Experimentally, unstrained AlAs (F-43m) has a volume of 22.67 Å³/atom (diffraction).
Task: estimate the mBEEF result for NiAs-type AlAs in P63/mmc (-2% biaxial strain in the (0001) plane).
Answer: atomic volume 17 Å^3/atom

Measurements on LaGe (Cmcm) find a volume of 26.46 Å³/atom (diffraction).
Task: estimate the PET-MAD-S 1.6 (machine-learned potential) result for LaGe in P63/mmc (started as NiAs type).
Answer: atomic volume 31 Å^3/atom

Q: What does r²SCAN give for Ni₇MnAg₂Ca₂ in Pm, monoclinic?
A: The atomic volume is 14 Å^3/atom.

Q: What does PET-MAD-S 1.6 (machine-learned potential) give for Sc₅Sb₄S in Immm, orthorhombic (-0.8% uniaxial strain along [010])?
A: The atomic volume is 24 Å^3/atom.

Task: estimate the r²SCAN result for SbB₃N₄ in Cm, monoclinic.
Answer: atomic volume 10 Å^3/atom

Experiment gives RhGe (Pnma) a volume of 15.01 Å³/atom (diffraction).
Q: What does PBEsol give for rhodium germanide (RhGe) in Pnma, orthorhombic?
A: The atomic volume is 15 Å^3/atom.

Task: estimate the PBEsol result for Rb₂TeCl₄Br₂ in I4/mmm, tetragonal.
Answer: atomic volume 31 Å^3/atom

Task: estimate the PET-MAD-S 1.6 (machine-learned potential) result for InNaAs in C2/m, monoclinic (+0.5% biaxial strain in the (001) plane).
Answer: atomic volume 25 Å^3/atom

In the lab, K3SiTe3 (C2/m) shows a volume of 37.13 Å³/atom (diffraction).
Q: What does PBEsol give for K₃SiTe₃ in C2/m, monoclinic?
A: The atomic volume is 36 Å^3/atom.

Task: estimate the PET-OMAD-S (machine-learned potential) result for LaCuPb in P63mc (-0.75% biaxial strain in the (10-10) plane).
Answer: atomic volume 24 Å^3/atom

Task: estimate the r²SCAN result for RuZrTi₂N₄ in P6̄m2, hexagonal.
Answer: atomic volume 10 Å^3/atom

Task: estimate the PBEsol result for NaFe2Sb2 in I4/mmm.
Answer: atomic volume 21 Å^3/atom

Q: What does PET-OMat-S (machine-learned potential) give for SnPbLi₂S₂Se₂ in P2, monoclinic (-1.5% biaxial strain in the (001) plane) (remark: doubtful: it relaxed to a cell whose proportions differ from the given one's by over 8%)?
A: The atomic volume is 25 Å^3/atom.

Task: estimate the PBEsol result for PdZr₂Si₂ in Immm, orthorhombic (at 4.5 GPa).
Answer: atomic volume 16 Å^3/atom

Task: estimate the r2SCAN+D3(BJ) result for ZrTi3S8 in R-3m.
Answer: atomic volume 21 Å^3/atom

Task: estimate the SevenNet-l3i5 (machine-learned potential) result for FeSr₂O₃H in Immm, orthorhombic.
Answer: atomic volume 13 Å^3/atom